First-principles data

compound	space group	system	method	result	measured
MgLuAlO4	Imma	-	r²SCAN+D3(BJ)-ATM	calculated Eg^dir 3.805 eV	-
CsHO	Cmc21	+3% biaxial strain in the (001) plane, other dimensions held	DD-r²SCANH	calculated Eg^dir 7.311 eV	-
Y2LuAlS6	R3	-	HSE06	calculated Eg^dir 3.463 eV; hole eff. mass (directional harmonic avg.) 0.538 m_e	-
BeZn3S4	P-43m	-	HSEsol	calculated Eg^dir 3.884 eV	-
ferruccite (NaBF4)	-	at 1.5 GPa	r2SCAN	calculated Eg^dir 9.617 eV	-
ordered ZnS0.2Te0.8	R3m	+1.12% shear strain between [11-20] and [0001]	DD-r²SCANH	calculated Eg^dir 1.676 eV	-
KTe	Pbam	-2.4% biaxial strain in the (001) plane, other dimensions held	DD-PBE0	calculated Eg^dir 1.791 eV	-
BaSiF6	Fm-3m	-	N12	calculated Eg^dir 7.757 eV	-
ordered AgIn0.5Al0.5Se2	I-4	-	HSE06	calculated Eg^dir 1.621 eV	-
RbScIn2I6	R3	-	HISS+SOC	calculated Eg^dir 2.836 eV	-
BeAg2GeO4	I-4	-	DD-r²SCANH	calculated Eg^dir 3.409 eV	-
AuRhO2	R-3m	on the lattice of AuCoO2	optB88-vdW	calculated Eg^dir 0.954 eV	-
CuNbO3	C2/m	+1% biaxial strain in the (001) plane	GW (G₀W₀@r²SCAN)	calculated Eg^dir 2.379 eV	unstrained CuNbO3 (C2/m): smallest direct gap = 2.09 eV (powder, diffuse reflectance)
LiHfRhPb	F-43m	-	DD-r²SCANH	calculated Eg^dir 1.962 eV	-
Pb2TeI2	R-3m	-	HSE06	calculated Eg^dir 2.012 eV	-
ScAl2GaN4	Pmm2	on the lattice of YAl2GaN4	optB86b-vdW	calculated Eg^dir 2.635 eV	-